Calculated properties

Formula  Symmetry  Case  Method  Remark  Result  measured
cubic In$_{3}$La  Pm$\bar{3}$m  -  DFT (PBE)  -  lattice parameter a 4.797 angstrom  a = 4.739 Å
tetragonal PdCs$_{2}$Se$_{8}$  I4$_{1}$/acd  on the r2SCAN+rVV10 structure  G₀W₀@HSE06  -  computed band-gap energy 2.56 eV  -
full-Heusler GaHfPd$_{2}$  -  -  B3LYP  -  lattice parameter a 6.472 angstrom  -
orthorhombic aluminum tungstate  -  -  r²SCAN0  -  atomic volume 15.2 Å³ per atom  -
hexagonal strontium hexaferrite (SrFe$_{12}$O$_{19}$)  P6$_{3}$/mmc  -  PBE0  -  atomic volume 10.8 Å³ per atom  volume 10.39 Å³/atom (diffraction)
spinel manganese thiochromite  -  -  r²SCAN+rVV10  -  atomic volume 18.2 Å³ per atom  volume 18.45 Å³/atom (diffraction)
Cs2Hg6S7  P42nm  on the r2SCAN+rVV10 structure  B3LYP  -  computed band-gap energy 1.82 eV  band gap 1.61 eV
LaVO4  P21/c  -  MS2  -  formation energy from the elements -3.10 eV per atom  -
orthorhombic cesium zinc tin selenide Cs2ZnSn3Se8  P212121, no. 19  -  revPBE  it relaxed far from the starting structure  computed E$_{g}$^dir 1.47 eV  band gap 2.12 eV (orthorhombic)
L12 Rh$_{3}$Hf  -  -  HSE06+D3  -  formation energy from the elements -0.95 eV per atom  -
cubic carbon (C)  Fd$\bar{3}$m  -  MS2  -  atomic volume 5.6 Å³ per atom  volume 5.67 Å³/atom (313 K, diffraction)
monoclinic Pb$_{7}$O$_{7}$BBr$_{3}$  C2/c  -  r²SCAN+D4  -  atomic volume 21.4 Å³ per atom  volume 21.17 Å³/atom (293 K, diffraction)
orthorhombic Hg$_{3}$Cs$_{2}$S$_{4}$  Ibam  -  r²SCAN+rVV10  -  formation energy from the elements -0.75 eV per atom  -
Tl3PS4  Pnma  -  r2SCAN meta-GGA  -  formation energy from the elements -0.52 eV per atom  -
rhombohedral BaLiB$_{9}$O$_{15}$  R$\bar{3}$c  -  r²SCAN+D4  -  lattice parameter a 10.985 angstrom; unit-cell parameter c 17.016 angstrom  a = 10.982, c = 17.067 Å (diffraction)
monoclinic lithium triniobate (LiNb$_{3}$O$_{8}$)  P2$_{1}$/c  -  DFT (PBEsol)  -  lattice parameter a 7.470 angstrom; unit-cell parameter b 5.016 angstrom; unit-cell parameter c 15.286 angstrom; lattice angle β 107.39 deg  a = 7.456 Å (powder X-ray diffraction, on the paper's own axes)